At the r2SCAN meta-GGA level, CrIr$_{3}$ (Pm$\bar{3}$m) shows a formation energy per atom of -0.2 eV atom⁻¹.
According to r2SCAN meta-GGA, Na$_{3}$Sc$_{2}$IrO$_{6}$ (C2/m) has a formation energy per atom of -2.5 eV atom⁻¹.
At the r2SCAN meta-GGA level, Mn$_{2}$Fe$_{3}$Ga$_{3}$ (Pmmm) shows a formation energy per atom of -0.1 eV atom⁻¹.
According to r2SCAN meta-GGA, NaSi2N3 (Cmc21) has a formation energy per atom of -1.2 eV atom⁻¹.
According to r2SCAN meta-GGA, FeTi$_{3}$S$_{6}$ (P$\bar{3}$1c) has a formation energy per atom of -1.3 eV atom⁻¹.
According to r2SCAN+rVV10, NaSnS2 (R-3m) has a formation energy per atom of -0.8 eV atom⁻¹.
According to r2SCAN meta-GGA, TaPt3 (Pm-3m) (no spin) has a formation energy per atom of -0.6 eV atom⁻¹.
According to DFT (PBEsol), AgGaTe2 (I-42d) has a formation energy per atom of -0.2 eV atom⁻¹. Experiment gives it a formation enthalpy of -119.6 kJ/mol (298 K, EMF).
At the r2SCAN+rVV10 level, MgAl$_{2}$S$_{4}$ (I$\bar{4}$) shows a formation energy per atom of -1.4 eV atom⁻¹.
According to r2SCAN+U, Ca$_{2}$MnF$_{6}$ (P4$_{2}$/mnm) has a formation energy per atom of -3.8 eV atom⁻¹.
According to r2SCAN meta-GGA, spinel Y$_{2}$MgSe$_{4}$ has a formation energy per atom of -2.0 eV atom⁻¹.
At the r2SCAN meta-GGA level, YAl3Ge3 (P63/mmc) shows a formation energy per atom of -0.3 eV atom⁻¹.
According to r2SCAN+rVV10, Ca3SnSe4 (P4/mmm) has a formation energy per atom of -1.9 eV atom⁻¹.
At the HSE06 hybrid DFT level, BaW$_{2}$O$_{6}$ (C2/m) shows a formation energy per atom of -2.4 eV atom⁻¹.
According to r2SCAN meta-GGA, Y2IrCu (P21/m) has a formation energy per atom of -0.6 eV atom⁻¹.
At the r2SCAN meta-GGA level, C14 NbCo2 (P63/mmc) shows a formation energy per atom of -0.1 eV atom⁻¹. In experiments on NbCo2 (Fd-3m), the formation enthalpy is -13.7 kcal/mol (298 K).
At the r2SCAN+rVV10 level, chalcopyrite CuInTe$_{2}$ shows a formation energy per atom of -0.3 eV atom⁻¹. In the lab, it shows a formation enthalpy of -107.1 kJ/mol.
At the r2SCAN meta-GGA level, BiIrO4 (C2/c) shows a formation energy per atom of -1.0 eV atom⁻¹.
At the r2SCAN meta-GGA level, V$_{5}$Si$_{3}$B (P6$_{3}$/mcm) shows a formation energy per atom of -0.7 eV atom⁻¹.
According to r2SCAN meta-GGA, BaYMn$_{4}$P$_{4}$ (P4/mmm) has a formation energy per atom of -1.0 eV atom⁻¹.
At the revTPSS level, B2 ScPt (Pm-3m) shows a formation energy per atom of -1.2 eV atom⁻¹. In the lab, ScPt (Pm-3m) shows a formation enthalpy of -209.6 kJ/mol.
At the r2SCAN meta-GGA level, Al$_{2}$Si$_{2}$O$_{7}$ (C2/c) shows a formation energy per atom of -3.2 eV atom⁻¹. When Al2Si2O7 (metakaolinite) is measured, the formation enthalpy is -3341 kJ/mol (298 K).
According to r2SCAN meta-GGA, MnCuAl$_{2}$ (P4/mmm) has a formation energy per atom of -0.3 eV atom⁻¹.
According to r2SCAN meta-GGA, ScPd2Sn2 (Pmmn) has a formation energy per atom of -0.7 eV atom⁻¹.
According to r2SCAN meta-GGA, Mn$_{2}$Ge (P6$_{3}$/mmc) has a formation energy per atom of -0.1 eV atom⁻¹.
According to r2SCAN meta-GGA, Ba$_{2}$Sr(AsO$_{4}$)$_{2}$ (R$\bar{3}$m) has a formation energy per atom of -2.5 eV atom⁻¹.
At the r2SCAN meta-GGA level, Na$_{2}$Mn$_{3}$O$_{7}$ (P$\bar{1}$) shows a formation energy per atom of -2.1 eV atom⁻¹.
At the r2SCAN meta-GGA level, Li$_{2}$Sn(OH)$_{6}$ (P2$_{1}$/c) shows a formation energy per atom of -1.5 eV atom⁻¹.
At the r2SCAN meta-GGA level, SmAgF$_{4}$ (P$\bar{6}$) shows a formation energy per atom of -3.4 eV atom⁻¹.
At the r2SCAN+rVV10 level, Cd2ZnTe2Se (P3m1) shows a formation energy per atom of -0.6 eV atom⁻¹.
According to r2SCAN+rVV10, orthorhombic SiP2 (Pbam) has a formation energy per atom of -0.1 eV atom⁻¹.
According to r2SCAN meta-GGA, Nb$_{3}$Ga$_{2}$ (P4/mbm) has a formation energy per atom of -0.4 eV atom⁻¹.